Simulation summary

CuAgSrBaO₄ (Pmmm), +1.2% shear strain between [100] and [001] | DFT-r2SCAN | density of states within about 0.2 eV of the Fermi energy 0.158 states/eV per atom | strain energy per atom 0.269 meV/atom | shear stress component 0.489 GPa
Ni₃VHf₂ (R3̄m) | DFT-r2SCAN | mean atomic volume 14.2 Å³ per atom
Cu₃VZr₂ (P4/mmm) | DFT-PBEsol | lowest zone-centre optic mode frequency (negative when imaginary) 86.65 cm⁻¹
Zn4SeTe2S (Cm), +1.6% uniaxial strain along [001] | MACE-MPA-0 (machine-learned potential) | mean atomic volume 25.9 Å³ per atom
CuPdV₂ (P4/mmm) | MS1 | mean atomic volume 13.0 Å³ per atom
Li₃NaK₈P₄ (Imm2) | PET-MAD-S 1.6 (machine-learned potential) | mean atomic volume 28.6 Å³ per atom
CrP₂ (chromium diphosphide) (P6̄m2) | DFT-r2SCAN | formation enthalpy -0.29 eV/atom
wurtzite zinc telluride (P6₃mc), -1.5% biaxial strain in the (11-20) plane | DFT-r2SCAN | theoretical E_g^dir 1.856 eV; vs measured: ZnTe (P63mc): band gap = 2.3 eV (nanostructure, micro-photoluminescence of single nanowires at room temperature)
Ge₉C (I4̄) | DFT-PBEsol | directionally averaged hole effective mass (harmonic mean) 0.059 m₀
Al₆Ru₂W (Fmmm) | PET-OMat-S (machine-learned potential) | lowest zone-centre optic mode frequency (negative when imaginary) 81.63 cm⁻¹
Pd₈Mg₆SbAs (P2/m), +1% biaxial strain in the (001) plane | DFT-r2SCAN | mean atomic volume 16.2 Å³ per atom
Al₂PSb (I4̄2d), -2.4% uniaxial strain along [100], other dimensions held | DFT-HSE06 | m_e* 0.33 m₀